revPBE gives LuGa3O6 [R3, #146] a formation energy of -2.04 eV per atom.
LDA gives BiMn [P6_3/mmc, #194] ((11-20) biaxial strain, ε = -1.5%) (remark: doubtful) a density of states within about 0.2 eV of the Fermi level of 0.904 states/eV per atom.
GGA-PBE predicts that Ni9PtFeMn [Amm2, #38] has a computed band gap of 0.00 eV.
GGA-PBE gives Be3PbO4 [P-62c, #190] a formation energy of -2.23 eV per atom.
GGA-PBEsol predicts that CrN [I4/mmm] (+1.2% shear strain between [100] and [001]) (remark: doubtful) has a density of states within about 0.4 eV of the Fermi level of 0.652 states/eV per atom.
GW (G0W0 from PBEsol) predicts that InSc3N4 [Cmmm, #65] has a computed smallest direct gap of 1.727 eV.
GGA-PBE gives TiMo3 [Cmmm] a computed band gap of 0.00 eV.
WC predicts that Mn4NbTa [F-43m, #216] has a density of states within about 0.2 eV of the Fermi level of 1.558 states/eV per atom, a spin polarisation near the Fermi level of -8.06 % and a largest spin moment on one atom of 0.355 μB.
WC predicts that YNaOS [Pmm2, #25] has an electron effective mass of 0.50 electron masses.
HSE06@PBE gives SnSi3 [P-4m2] a computed band gap of 0.75 eV.
GGA-PBEsol gives Ti3HfO8 [Cmmm, #65] ((001) biaxial strain, ε = +0.5%) a volume of 10.9 Å³ per atom.
revTPSS gives β-Sn [I4_1/amd, #141] a volume of 26.6 Å³ per atom. As measured, Sn (I41/amd) has a volume of 27.05 Å³/atom (diffraction).